DFT results

Compound; Symmetry; System; Theory; Remark; Result; measured
zincite (ZnO); -; (10-10) face, d_slab = 5.7 Å; HSE06@PBE; -; computed energy band gap 2.95 eV; bulk ZnO (P63mc): band gap 3.35 eV (300 K)
AlIn2ScO6; #187; fluorine replacing oxygen (next to 3 Al), on 1 of 18 sublattice sites; DFT-r2SCAN; -; "a 3.408 angstrom; length of lattice vector c 12.05 angstrom; avg. dopant–NN distance (3 neighbors) 2.109 angstrom; per-atom volume change ΔV/V0 2.549 %"; -
rhombohedral BiI3; -; free-standing 2D crystal, 1-layer slab; DFT (LDA); -; E_vac − E_VBM 6.67 eV; BiI3 (R-3): ionisation energy 6 eV (film, ultraviolet photoelectron spectroscopy)
6H-CdI2; #164; free-standing 2D crystal, 2 layers thick; DFT-PBEsol; -; conduction band minimum below the vacuum level 4.03 eV; -
Cd4SeS3; #215; -; DFT-PBE; -; bulk elastic modulus 53 GPa; -
InAs; -; slab model of the (110) surface, thickness: approx. 11 Å; DFT-PBEsol; -; E_vac − E_VBM 4.87 eV; -
beta-TaNO; -; (001) face, d_slab = 10.3 Å; HSE06@PBE; -; computed energy band gap 3.14 eV; bulk TaNO (P21/c): band gap 2.5 eV (approximate value)
AlGaPSb; #160; (11-20) face, d_slab = 4.2 Å; DFT-PBEsol; -; E_vac − E_VBM 5.42 eV; -
MoSeTe; #62; free-standing 2D crystal, 1-layer slab; DFT-HSE06; -; computed energy band gap 1.71 eV; -
GaAuO3; #9; -; DFT-PBEsol; -; "a 3.756 angstrom; unit-cell parameter b 12.49 angstrom; length of lattice vector c 5.220 angstrom; theoretical density 8.839 g cm⁻³; average nearest-neighbor distance 1.946 angstrom; lattice parameter β (conventional cell) 105.0 degrees"; -
wurtzite MgTe; #186; (10-10) face, d_slab = 4.0 Å; DFT-PBE; -; surface energy 0.28 J m-2; -
W2Ta; -; slab model of the (10-10) surface, slab thickness ca. 8 Å, Miller indices {211} in the underlying cubic lattice, Re substitution at the outermost W positions; DFT-PBEsol; -; electronic density of states near the Fermi level (within about 0.2 eV) 0.872 states/eV per atom; -
AlIn2PAs2; #8; -; DFT-PBE; -; bulk elastic modulus 58 GPa; -
Sn2Hf2S5O3; #8; -; DFT-r2SCAN; -; "theoretical density 5.845 g cm⁻³; average nearest-neighbor distance 2.195 angstrom; a 7.580 angstrom; unit-cell parameter b 8.414 angstrom; length of lattice vector c 7.163 angstrom; lattice parameter β (conventional cell) 93.39 degrees"; -
FeCo; #67; (010) face, d_slab = 4.0 Å; DFT-PBEsol; -; surface energy 2.57 J m-2; -
rock-salt TiN; #225; (001) face, d_slab = 4.2 Å; DFT-PBE; -; work function φ 2.59 eV; TiN (Fm-3m): work function 3.75 eV
InIrCo3Fe3; #47; -; DFT-r2SCAN; doubtful: it includes the strain energy of another functional's geometry; Fe3Ir4In–Fe3Co4In mixing energy (Pmmm endmembers as reference) -22.48 meV atom⁻¹; -
Pb; #225; -; PET-OMAD-S (machine-learned potential); -; volume 30.1 A^3/atom; volume 30.32 Å³/atom (diffraction)
SnSiO4; #65; nitrogen replacing oxygen (4-fold site), with 6.25% nitrogen; mBJ; -; "net spin magnetic moment per cell 1 μB; largest local magnetic moment (spin contribution) 0.660 μB"; -
SnGeSi4N8; #160; neutral vacancy on the nitrogen sublattice (next to 1 Ge and 3 Si), periodic cell with 28 atoms; HSEsol; doubtful; "net spin magnetic moment per cell 0.104 μB; largest local magnetic moment (spin contribution) 0.017 μB"; -
Ni5Te8; #164; -; PET-OMat-S (machine-learned potential); -; "elastic constant C44 27.32 GPa; polycrystalline Poisson's ratio ν (Hill average) 0.294"; -
NbTa2C3; #164; (10-10) face, d_slab = 13.7 Å; DFT-PBEsol; -; work function φ 4.25 eV; -
RuZrSrBaO6; #216; -; revPBE; -; volume 14.0 A^3/atom; -
Al4CuTi; #38; (010) face, d_slab = 7.9 Å; EAM (force field); -; surface energy 1.12 J m-2; -